Simulation summary

With DFT (r2SCAN), we obtain for Ta3VB8 (P6/mmm) (remark: the magnetic order is undecided) a net magnetic moment μ of 0.00 μB per atom.

Calculations on monoclinic Bi2S5 (C2) with r2SCAN+D4 yield an E_f of -0.29 eV per atom.

Calculations on tetragonal Sn4S5 (I4/m) with r2SCAN+rVV10, from the Fermi surface yield a mean intraband plasma frequency of 3.45 eV.

With DD-r2SCANH, we obtain for tetragonal Be4Si2CN4 (I-4m2) a calculated E_gap of 4.03 eV.

With Boltzmann equation in r2SCAN, we obtain for LiNb3O8 (P21/c) a coherence fraction κC/(κP + κC) at 300 K from r2SCAN BTE calculations of 25.42 %, a lattice thermal conductivity anisotropy ratio κ_max/κ_min at 300 K (BTE, r2SCAN) of 1.61, a lowest directional κL at 300 K (r2SCAN, phonon BTE) of 2.13 W/mK, a mean phonon Γ/ω at 300 K (r2SCAN BTE) of 3.53 % and an average κL (r2SCAN, 300 K) of 2.69 W/mK.

With DFT (PBEsol), we obtain for tetragonal Sr2AgSc2Ge2VO12 (I41/acd) an E_f of -2.54 eV per atom.

With hybrid DFT (HSE06), we obtain for sanmartinite (zinc tungstate) a HSE06 lattice thermal conductivity in the a direction at 300 K from the phonon BTE of 3.55 W/mK, a κph,b (300 K, HSE06 BTE) of 1.94 W/mK, a HSE06 lattice thermal conductivity κ_lat in the c direction at 300 K from the phonon Boltzmann equation of 5.44 W/mK, a Λ at κ_cum/κL = 0.5 (HSE06 phonon BTE, 300 K) of 8.1 nm, a mean lattice contribution to the thermal conductivity at 300 K with all elements monoisotopic (Boltzmann equation, HSE06) of 3.67 W/mK and a HSE06-BTE ratio of four-phonon to total scattering for heat-conducting modes at T = 300 K of 11.3 %. Experiment gives it a thermal conductivity of 4.54 W/(m K) (along c, 300 K, steady-state longitudinal heat flow).

With r2SCAN+U, we obtain for trigonal NaAgCo2O4 (P-3m1) an incompressibility of 172 GPa.

Calculations on a (112)-oriented monoclinic Pd3Si2 surface (P21/m) with DFT (r2SCAN) yield an E_vac − EF of 4.94 eV.

Calculations on orthorhombic CaZr2O2N2 (Pnma) with rev-vdW-DF2 yield an E_f of -2.54 eV per atom.

With DFT (PBEsol), we obtain for tetragonal Mg6Rh3Sn (P4/mmm) an average volume per atom of 17.4 Å³/atom.

Calculations on monoclinic KBa11Ru3OsH24O3F (Pm) with DFT (r2SCAN) yield a shear modulus of elasticity of 27 GPa and a Young's modulus E of 70 GPa.

With DFT (r2SCAN), we obtain for a (20-3)-oriented monoclinic In2Ga3O7 surface (C2/m) a surface energy per unit area of 0.92 J/m^2.

With DD-RSH-CAM with spin-orbit coupling, we obtain for monoclinic cesium stannate (C2/m) a calculated E_gap of 6.30 eV.

Calculations on triclinic Tl2GeS4 (P-1) with r2SCAN+rVV10 yield a mass density of 5.46 g/cc, a decomposition energy (negative if stable) of 22 meV per atom and a cohesive energy of the solid of 3.41 eV per atom.

With DFT (r2SCAN), we obtain for a (102)-oriented tetragonal CaAg2Si2 surface (P4/nmm) an E_vac − EF of 3.81 eV.

With r2SCAN+rVV10, we obtain for monoclinic SrHf3S6 (C2/m) a reflectance difference between polarizations at 633 nm of 15 points, an avg. imaginary dielectric constant from band-to-band transitions (800–2500 nm) of 0.1, an average 700–1350 nm optical absorption per particle volume for a small spherical nanoparticle in water of 21.6 μm² per μm³ and an average 400–700 nm optical absorption per particle volume for a small spherical nanoparticle in water of 3.3 μm² per μm³.

Calculations on a (001)-oriented tetragonal KBaYWO6 surface (P42/mmc) with r2SCAN+rVV10 yield a surface energy per unit area of 1.27 J/m^2.

With DFT (PBEsol), we obtain for orthorhombic Sr2Rh5B4 (Cmmm) a mass density of 7.88 g/cc, a decomposition energy (negative if stable) of 223 meV per atom and a density of states at the Fermi level of 0.31 per eV per atom.

With hybrid DFT (HSE06), we obtain for Th3P4-type Th3Sb4 a calculated E_gap of 0.24 eV.

Calculations on tetradymite-type Bi2Te2Se (R-3m) with r2SCAN+rVV10 yield a shear modulus of elasticity of 18 GPa and a Young's modulus E of 46 GPa.

Calculations on orthorhombic Y7In3N2 (Cmmm) with DFT (r2SCAN) yield a bandwidth of hyperbolic dispersion of 0.00 eV, a CIELAB chroma C*ab of 2, a perceptual lightness L* of 76, a CIELAB red–green component of 2, a b* value of 0.0 and a lowest plasma energy ħω_p over all polarisations of 1.94 eV.

Calculations on Pt2PI (P-4m2) with DFT (r2SCAN) yield an incompressibility of 97 GPa.

With AMSET without the carriers' screening of phonons (r2SCAN's bands fitted to HSE06's, with spin-orbit coupling), we obtain for AgScS2 (R-3m) (temperature: 600, bands: hse06, carriers: holes, doping: 19) a Fröhlich scattering fraction for holes in the impurity-free crystal at 600 K of 82 %, an inverse hole lifetime due to polar phonons in the impurity-free crystal at 600 K of 325.4 per ps, a hole conductivity σp from AMSET (10¹⁹ holes/cm³, 600 K) of 12 S/cm and an AMSET thermopower at 600 K for 10¹⁹ cm⁻³ hole doping of 486 uV/K.

With DFT (PBEsol), we obtain for trigonal K5Li2Sr2Te3 (P-3m1) a shear modulus of elasticity of 4 GPa and a Young's modulus E of 11 GPa.

Calculations on tetragonal MgNiO2 (P42/mmc) with r2SCAN+U yield an E_f of -2.16 eV per atom.

With r2SCAN+D4, we obtain for hexagonal MoPo2 (P63/mmc) a net magnetic moment μ of 0.00 μB per atom.

Calculations on cubic Ta6WMnFe8Sb8 (F-43m) (double counting: fixed, bands: r2scan, kelvin: 600) with r2SCAN+DMFT at 600 K with a fixed double counting yield a relative change in resistivity for a tenfold reduction in the assumed scattering rate of 32 %, a thermoelectric power factor S²σ of the paramagnetic phase at 600 K from DMFT of 0.6 μW/(cm K²) and a paramagnetic DMFT electronic thermal conductivity at 600 K of 0.1 W/mK.

Calculations on tetragonal Ti3WIr4 (I4/mmm) with DFT (r2SCAN) yield a shear modulus of elasticity of 98 GPa and a Young's modulus E of 263 GPa.

With hybrid DFT (HSE06), we obtain for cubic HgSe2 (Pa-3) a calculated minimum direct energy gap of 0.23 eV.

With DFT (r2SCAN), we obtain for monoclinic Fe4Ga11Ge (P2/m) a net magnetic moment μ of 0.00 μB per atom.

Calculations on tetragonal AcCoC2 (P41) (temperature: 600, bands: hse06, carriers: electrons, doping: 19) with phonons at Γ and the response to a field (r2SCAN+rVV10) yield an AMSET input static dielectric constant ε0 of 37.3 and an effective energy of the polar optical phonons of 25 meV.